Mg4TiN4 (Cmcm) was studied in r²SCAN+rVV10, where its volume equals 12 Å³ per atom.
CuMg2InS4 (Pmn21) was studied in DFT-r2SCAN, where its volume equals 22 Å³ per atom.
Within DFT-r2SCAN, Sr<sub>2</sub>GaPbN (strontium gallium lead nitride) (P2<sub>1</sub>/m, no. 11) is found to have a volume of 26 Å³ per atom.
Within r²SCAN+rVV10, InPS4 (I-4) is found to have a volume of 24 Å³ per atom. As measured, it has a volume of 23.87 Å³/atom (diffraction).